Computed values

- AgSe2Y in P-421m, holes in the valence band: r2SCAN + spin-orbit coupling largest ratio of power factor to scattering time at room temperature 6.8 ×10¹⁰ W/(m K² s), largest ratio of power factor to scattering time at 600 K 24 ×10¹⁰ W/(m K² s), largest ratio of power factor to scattering time at 900 K 45 ×10¹⁰ W/(m K² s)
- AlAs in P42/mnm: r2SCAN static relative permittivity 10 [measured: AlAs (F-43m): static permittivity 10.06 (300 K, derived from the measured refractive index)]
- BaO7V2Zn in P21/c, 300 K: r2SCAN median free path of the heat carriers 1.8 nm, median speed of heat-carrying phonons 1.6 km/s, κ-weighted median phonon relaxation time 1.3 ps
- Cu2GeS4Sr in P3221, n-type carriers: HSE06 + spin-orbit coupling Seebeck coefficient (1e+18 cm⁻³ doping, 300 K) -506 μV K⁻¹, Seebeck coefficient (1e+19 cm⁻³ doping, 300 K) -310 μV K⁻¹, Seebeck coefficient (1e+20 cm⁻³ doping, 300 K) -138 μV K⁻¹, Seebeck coefficient (1e+21 cm⁻³ doping, 300 K) -35 μV K⁻¹